According to r2SCAN meta-GGA, B2NP (#122) has a reciprocal of the direction-averaged inverse hole effective mass of 0.823 m₀.

At the DFT (PBEsol) level, As4Ga5N (#82) (remark: without LO-TO splitting) shows a highest Γ-point phonon frequency of 517 cm⁻¹.

At the r2SCAN meta-GGA level, GeZr2 (#140) shows an atomic volume of 20.0 A^3/atom.

According to DFT (PBEsol), MgAg2SiSe4 (I-42m) has a bulk modulus K of 57 GPa.

At the r2SCAN meta-GGA level, Li3Tl (Fm-3m) (at 1.5 GPa) (remark: without LO-TO splitting) shows a highest Γ-point phonon frequency of 368 cm⁻¹.

According to r2SCAN meta-GGA, S2Se3Sn4Sr (#71) has a volumetric mass density of 5.303 g/cm³, an average nearest-neighbor distance of 2.962 Å, an a-axis lattice constant of 4.235 Å, a b of 6.013 Å, a cell parameter along the c axis of 21.24 Å and a mean separation ⟨d⟩ between selenium and its 6 closest neighbors of 3.013 Å.

At the r2SCAN meta-GGA level, CuTi4Zr (#123) shows an atomic volume of 17.2 A^3/atom.

According to PET-MAD-S 1.6 (machine-learned potential), RuCu3 (I4/mmm) has a bulk modulus K of 179 GPa.

At the DFT-LDA level, Ga2S2Te (Cc) (remark: without LO-TO splitting) shows a highest Γ-point phonon frequency of 387 cm⁻¹.

According to HSE06 hybrid DFT, Ga2In2S2SeTe (#6) has a calculated band gap E_g of 1.73 eV.

At the GW (G0W0 from r²SCAN) level, PbO (Pmn21) (on the lattice of SnO) shows a calculated band gap E_g of 2.32 eV. Experiment gives unstrained PbO (tetragonal, P4/nmm) a band gap of 1.9 eV (indirect).

According to DFT (PBEsol), CdIn2O6Zn2 (#160) (2.5 GPa) has an atomic volume of 13.2 A^3/atom.

According to r2SCAN meta-GGA, GaHf2Ni2Sb (#122) has a reciprocal of the direction-averaged inverse hole effective mass of 0.538 m₀ and a frequency of the highest optical mode at Γ in the computed cell of 251.9 cm⁻¹.

According to rVV10, Mo2S5TeW (#156) has an atomic volume of 19.6 A^3/atom.

At the MACE-MPA-0 (machine-learned potential) level, Mo3Nb4Ru (#47) (remark: without LO-TO splitting) shows a highest Γ-point phonon frequency of 239 cm⁻¹.

At the PET-MAD-S 1.6 (machine-learned potential) level, AlInLi2Se4 (#82) shows an elastic stiffness c44 of 26.27 GPa, a Poisson's ratio (Voigt–Reuss–Hill average) of 0.289, an aggregate compressional wave velocity V_P of 3.873 km/s, a shear sound speed (polycrystalline) of 2.111 km/s and a Θ_D (elastic) of 240.6 K.

According to HSE12+SOC, CdTe4Zn3 (#115) (remark: without LO-TO splitting) has a highest Γ-point phonon frequency of 194 cm⁻¹.

At the DFT-LDA level, α-cristobalite GeO2 (P41212) (+1% biaxial strain in the (110) plane) shows a total energy per atom referenced to zero strain of 0.406 meV atom⁻¹ and an average in-plane stress (σ_xx + σ_yy)/2 (tensile > 0) of 0.445 GPa.

At the DFT (PBEsol) level, Al2Pd (#189) shows a mean density of states in a window of roughly ±0.2 eV centred on E_F of 0.335 states/eV per atom.

At the WC level, CaScTaIr2 (I-4m2) shows a formation enthalpy of -0.58 eV per atom.

According to DFT-LDA, CaAg2GeS4 (I222) (remark: without LO-TO splitting) has a highest Γ-point phonon frequency of 392 cm⁻¹.

According to HSE06 hybrid DFT, Mg2CuAgSb2 (P-4m2) has a calculated band gap E_g of 0.00 eV.

At the HSE06 hybrid DFT level, LiGaTe2 (lithium gallium telluride) (#140) shows a calculated lowest direct band-gap energy E_dir of 0.781 eV. Experiment gives LiGaTe2 (chalcopyrite, I-42d) a band gap of 2.31 eV.

According to HSE12, Pt3Ta (#221) has an atomic volume of 15.5 A^3/atom. Experiment gives Pt3Ta (Pmmn) a volume of 15.39 Å³/atom (diffraction).